Simulation summary

(001)-oriented Ag₃SnSe₂S₂ surface in C2, No. 5, Ag termination above Se by r2SCAN+rVV10 => electron work function 5.5 eV
(101̄0)-oriented Sc₃RhGa₃Ge₂ surface in P6̄2m, No. 189, Sc termination above Ge by r²SCAN => electron work function 3.6 eV
(111)-oriented L12 Cu₃Zn surface, Cu₃Zn termination above Cu₃Zn by r²SCAN => electron work function 4.9 eV
TmCoGa5 in P4/mmm, (100) surface, ending in 3 Ga over TmCoGa2 by r²SCAN => electron work function 4.7 eV
ScIr3B4 in P63/m, (11-20) surface, ending in Sc2B2 over B by r²SCAN => electron work function 3.5 eV
copper gallium telluride (CuGaTe₂) in R3m, No. 160, (101̄1) facet, Cu termination above Te by r2SCAN+rVV10 => electron work function 4.3 eV
monoclinic VTe2 in C2/m, (10-1) surface, ending in Te over V by r2SCAN+rVV10 => electron work function 5.2 eV [lab value: VTe2 (P-3m1): work function 4.7 eV (film, 1 layer, (001) face, 300 K, synchrotron photoemission)]
(100)-oriented Co₂Pt surface in C2/m, No. 12, CoPt termination above 2 Co by r²SCAN => electron work function 4.7 eV
(131)-oriented FeNi₅ surface in Cmmm, No. 65, FeNi₅ termination above FeNi₅ by r²SCAN => electron work function 5.0 eV
(001)-oriented rutile-type tantalum dioxide surface, a half-occupied layer of TaO₂ termination above TaO₂ by r²SCAN => electron work function 3.3 eV
(011)-oriented TiFe₆Al₆ surface in Immm, No. 71, 2 Fe termination above 2 Al by r²SCAN => electron work function 4.0 eV
(011̄2)-oriented Mg₂MnTi₃S₈ surface in R3̄m, No. 166, a half-occupied layer of Mg termination above 2 S by r²SCAN => electron work function 4.7 eV